As6 Ga5 In1 (P31m, no. 157), (10-10) slab, d_slab = 12.1 Å by HSE06@PBE → computed band gap 1.78 eV
In2Al5GaN2As6 (Cm) by PET-OMAD-S (machine-learned potential) → formation energy from the elements -0.36 eV per atom
LaAuAl3 (I4mm) by r²SCAN → cell parameter a 4.371 Å, unit cell dimension c 10.88 Å; vs measured: a = 4.366 Å (295 K)
rock-salt NaCl (Fm-3m) by PBEsol → cell parameter a 5.594 Å; vs measured: a = 5.64 Å (298 K)
Ga1 Se1 (P63/mmc, no. 194) by revPBE+D3(BJ) → density of states within about 0.2 eV of the Fermi energy 0.298 states/eV per atom
Se3 Te1 W2 (P3m1, no. 156), Sb on the Te site, 1 out of 4 by PBE (remark: doubtful: it includes the strain energy of another functional's geometry) → ΔE_sub 1.26 eV
Li3 Sb1 (Pm-3m, no. 221), (111) slab, d_slab = 7.1 Å by LDA → γ_surf 0.50 J m⁻²
CsRbSnBr3I3 (C2) by PBEsol+D3(BJ) (remark: doubtful: it includes the strain energy of another functional's geometry) → formation energy from the elements -1.43 eV per atom
Ba1 O3 Ti1 (Pm-3m, no. 221) by LDA → mean clamped-ion dielectric constant 6.775, zero-frequency electronic refractive index (directional average) 2.603, Δn (ne − no) 0.000; vs measured: refractive index 2.42 (cubic, mean index); Ba1 O3 Ti1 (P4mm): size of the birefringence 0.064 (single crystal, at 600 nm); Ba1 O3 Ti1 (tetragonal perovskite, P4mm): electronic permittivity 5.3 (single crystal, ellipsometry)
Ge2BiSbTe5 (Cm) by PBE (remark: doubtful: it includes the strain energy of another functional's geometry) → formation energy from the elements -0.07 eV per atom
argutite (GeO2), (101) slab, d_slab = 9.7 Å by PBEsol → average nearest-neighbor distance ⟨dNN⟩ 1.815 Å, z_max − z_min of the slab's atomic positions 9.061 Å, closest atom–atom distance 1.759 Å
In2 S1 Se1 (P63mc, no. 186), 2D slab, number of layers: 3 by MS2 (remark: doubtful) → CBM depth below vacuum 4.44 eV
S3 W1 (P4/ncc, no. 130), 2D slab, number of layers: 3 by r²SCAN+D3(BJ) → computed band gap 1.20 eV
La1 O6 Ru1 Sr2 (R-3, no. 148), Hf on the La site, 1 out of 4 by r²SCAN+D3(BJ) (remark: not the ground state) → highest spin magnetic moment among all atomic sites 1.634 μB
Ag4Te3 (R-3m) by r²SCAN → formation energy from the elements -0.02 eV per atom
TiWAl3Sn (Fdd2) by revTPSS (remark: doubtful: it includes the strain energy of another functional's geometry) → mixing enthalpy with respect to Fdd2 TiWSn4 and Fdd2 TiWAl4 46.46 meV/atom